TiTaSi₂ in P6̄m2, uniaxial strain ∥ [001]: +2.4%, transverse dimensions constant | MACE-MPA-0 (machine-learned potential) (remark: without LO-TO splitting) | highest zone-center phonon frequency 230 cm⁻¹
ordered Hf₀.₂Zr₀.₈N in R3̄m | optB88-vdW | formation energy -2.20 eV per atom
W in Fm-3m | AM05 | volume 15.9 Å³ per atom [measured: W (Im-3m): volume 15.85 Å³/atom (298 K, diffraction)]
MnAu₂ in I4/mmm, under biaxial strain of +3% in the (001) plane | MACE-MPA-0 (machine-learned potential) | energy relative to the unstrained cell 12.86 meV/atom | mean in-plane stress, positive in tension 3.950 GPa
ordered Cd₀.₂₅Mg₀.₇₅Se₀.₂₅Te₀.₇₅ in Pmm2 | GGA-PBEsol (remark: without LO-TO splitting) | highest zone-center phonon frequency 276 cm⁻¹
ordered Ba₀.₅Sr₀.₅HfO₃ in P4/mmm, +4.5% shear deformation between [001] and [110] | r²SCAN (remark: doubtful) | hole mass (harmonic mean over directions) 1.353 m_e
ordered Ta₀.₅Nb₀.₅P in Imm2 | PET-OMAD-S (machine-learned potential) | bulk modulus 189 GPa
MoSSe in P6₃mc | MS2 | theoretical band gap 0.78 eV [measured: MoSSe (P3m1): optical gap 1.68 eV (film, 1 layer, photoluminescence)]
ordered Cd₀.₅Hg₀.₅S₀.₅Se₀.₅ in P3m1, under biaxial strain of -3% in the (0001) plane | GGA-PBEsol | strain normal to the (0001) plane 2.791 %
LaVO₂S in P4/mmm, P = 4 GPa | GGA-PBEsol | density of states within about 0.2 eV of the Fermi level 0.594 states/eV per atom | spin polarisation near the Fermi level 15.92 %
MgZn₅STe₅ in P3m1 | PET-MAD-S 1.6 (machine-learned potential) | volume 27.8 Å³ per atom
ordered HfGe₀.₅Si₀.₅O₄ in Cmm2 | PET-OMat-S (machine-learned potential) | shear modulus (Hill average) 120.9 GPa | Young's modulus (Hill average) 304.8 GPa | Poisson's ratio (Hill average) 0.260 | longitudinal speed of sound in a polycrystal 7.029 km/s | transverse speed of sound in a polycrystal 4.002 km/s | elastic Debye temperature 600.4 K
CaPbNb₂O₆ in Amm2 | SCAN (remark: doubtful: it includes the strain energy of another functional's geometry) | energy relative to the P4mm structure -22.80 meV/atom
FeScO₃ in R32 | GGA-PBE (remark: not the ground state; doubtful: so small a gap may close between the k-points) | theoretical band gap 0.03 eV
rocksalt TaC in Fm3̄m | AM05 | formation energy -0.71 eV per atom [measured: formation enthalpy -0.746 eV/atom]
Os in P63/mmc, +1.5% biaxial strain in the (0001) plane | PET-OMat-S (machine-learned potential) | energy relative to the unstrained cell 14.50 meV/atom | mean in-plane stress, positive in tension 10.51 GPa